PBE run on PdNiAs (#189), +3.6% uniaxial strain along [11-20], other dimensions held finished: density of states within about 0.2 eV of the Fermi level = 0.696 states/eV per atom, energy relative to the unstrained cell = 9.780 meV/atom, uniaxial stress, positive in tension = 6.009 GPa
r2SCAN run on HfSnSi2O8 (#3) finished: volume = 10.9 Å³ per atom
MACE-MPA-0 (machine-learned potential) run on tetragonal BaFe2As2, +2.4% biaxial strain in the (001) plane finished: volume = 19.9 Å³ per atom; vs measured: unstrained BaFe2As2 (I4/mmm): volume 20.43 Å³/atom (293 K, diffraction)
PBE run on FePtPd2 (#225), at 4 GPa finished: magnetic moment = 0.98 μB per atom
HSEsol run on ZrSnSe4, sheet (remark: doubtful: so small a gap may close between the k-points) finished: theoretical band gap = 0.08 eV
PBEsol run on La2ScAlO6 (#87), -2% uniaxial strain along [100] finished: theoretical smallest direct gap = 3.379 eV
PBEsol run on Li2InHg (#225), at 2 GPa finished: bulk modulus = 48 GPa
PBEsol run on HfMoS5 (#107), on the lattice of VMoS5 finished: density of states within about 0.2 eV of the Fermi level = 0.492 states/eV per atom